Calculated properties

| formula | symmetry | theory | cell volume per atom [Å3/atom] | measured |
|---|---|---|---|---|
| AgZnGaTe3 | C2221 | r2SCAN meta-GGA | 29.9 | - |
| Co3Al2Si | P4/mmm | GGA-PBEsol | 11.0 | - |
| BaSrYNbO$_6$ | F$\bar{4}$3m | r2SCAN meta-GGA | 14.8 | - |
| Ti$_4$O$_7$ | P1 | r2SCAN+U | 10.8 | Ti4O7 (P-1): volume = 10.57 Å³/atom (diffraction) |